Task: estimate the r²SCAN+rVV10 result for Ga$_8$In$_4$Zn$_2$Li$_6$Se$_{12}$S$_5$ [P-3m1].
Answer: volume 22.8 Å³/atom

Q: What does r²SCAN give for InSnTaO6 [P42nm]?
A: The bulk modulus is 211 GPa.

Q: What does r²SCAN give for the (11-21) face of Sn$_2$PbO$_6$ [P321]?
A: The surface energy is 1.24 J/m2.

Q: What does r²SCAN+rVV10 give for SnHgCs$_2$Te$_4$ [I-42m] (temperature: 300)?
A: The lattice thermal conductivity along c at 300 K by the Boltzmann equation in r2SCAN is 0.91 W/(m K).

Q: What does r²SCAN give for the (001) face of AlGa$_2$OsTcGe [C2] (remark: may be polar)?
A: The surface energy is 1.89 J/m2.

Task: estimate the r²SCAN+U result for CuSiF$_6$ [P-1].
Answer: shear modulus 26 GPa and Young's modulus 65 GPa

Task: estimate the r²SCAN result for Ga$_2$ZnO$_4$ [R-3].
Answer: shear modulus 35 GPa and Young's modulus 96 GPa
Experimentally, Ga2ZnO4 (Fd-3m) has a Young's modulus of 227 GPa (polycrystal).

Task: estimate the r²SCAN+U result for Pd$_3$NiO$_6$ [R3].
Answer: theoretical band gap 0.42 eV

Q: What does r²SCAN give for Ga$_2$Zr [Cmmm]?
A: The volume is 17.7 Å³/atom.
As measured, it has a volume of 17.69 Å³/atom (diffraction).

Task: estimate the r²SCAN+rVV10 result for VTiSrTl$_5$S$_8$ [P2$_1$2$_1$2].
Answer: density 5.77 g/cm³, energy above competing phases 22 meV/atom and cohesive energy 4.04 eV/atom

Q: What does r²SCAN+rVV10 give for Cd$_4$AsPI$_2$ [Pc] (temperature: 300)?
A: The lattice thermal conductivity in its best direction at 300 K by the Boltzmann equation in r2SCAN is 0.51 W/(m K), the mean lattice thermal conductivity with one isotope of each element at 300 K by the Boltzmann equation in r2SCAN is 0.47 W/(m K), the share of the heat-carrying phonons' scattering that is by four-phonon collisions at 300 K by the Boltzmann equation in r2SCAN is 32.0 %, the free path beyond which half of the heat is carried at 300 K by the Boltzmann equation in r2SCAN is 12.2 nm, the lattice thermal conductivity along a at 300 K by the Boltzmann equation in r2SCAN is 0.49 W/(m K) and the lattice thermal conductivity along b at 300 K by the Boltzmann equation in r2SCAN is 0.42 W/(m K).

Q: What does r²SCAN give for IrV$_6$Si [Pm-3]?
A: The formation energy is -0.52 eV/atom.

Q: What does r²SCAN give for the (001) face of Co$_5$B$_{16}$ [Pmma] (spin polarisation off)?
A: The work function is 5.36 eV.

Task: estimate the r²SCAN result for CoMgLa [Cmcm].
Answer: theoretical band gap 0.00 eV

Q: What does r²SCAN give for the (201) face of Y$_4$C$_5$ [Pbam]?
A: The work function is 2.43 eV.

Q: What does r²SCAN give for Si$_2$O$_3$Br$_2$ [I2$_1$3]?
A: The volume is 22.7 Å³/atom.

Task: estimate the r²SCAN+U result for Pt$_3$CuO$_6$ [Cmmm].
Answer: density 11.06 g/cm³, energy above competing phases -12 meV/atom and states at Fermi level 0.16 per eV per atom

Q: What does HSE give for SnZnK$_2$Te$_4$ [I-42m] (temperature: 300)?
A: The lattice thermal conductivity in its best direction at 300 K by the Boltzmann equation in HSE06 is 1.95 W/(m K), the mean lattice thermal conductivity with one isotope of each element at 300 K by the Boltzmann equation in HSE06 is 1.02 W/(m K), the share of the heat-carrying phonons' scattering that is by four-phonon collisions at 300 K by the Boltzmann equation in HSE06 is 15.0 %, the free path beyond which half of the heat is carried at 300 K by the Boltzmann equation in HSE06 is 11.6 nm, the lattice thermal conductivity along a at 300 K by the Boltzmann equation in HSE06 is 0.53 W/(m K) and the lattice thermal conductivity along b at 300 K by the Boltzmann equation in HSE06 is 0.53 W/(m K).

Q: What does GGA-PBEsol give for B2 PtSc?
A: The theoretical band gap is 0.00 eV.
In experiments on it, the band gap is 0 eV (CsCl type, a metal, no gap).

Q: What does r²SCAN give for AlLiSi$_7$As$_2$ [P3m1]?
A: The formation energy is -0.19 eV/atom.

Task: estimate the phonons at Γ and the response to a field (r²SCAN) result for In$_4$S$_3$ [C2/m] (temperature: 600, bands: hse06, carriers: holes, doping: 19).
Answer: static permittivity, as AMSET was given it 20.6 and polar phonon's effective energy 15 meV

Task: estimate the HSE result for CuAlSi2P4 [I-42m].
Answer: theoretical least direct gap 1.28 eV, density 3.04 g/cm³ and energy above competing phases 37 meV/atom

Task: estimate the r²SCAN result for the (11-20) face of SnHgEr [P6$_3$mc].
Answer: work function 4.09 eV

Q: What does HSE06+D3 give for Cu$_4$Ge$_2$HI$_4$Br [P3m1]?
A: The theoretical band gap is 1.01 eV.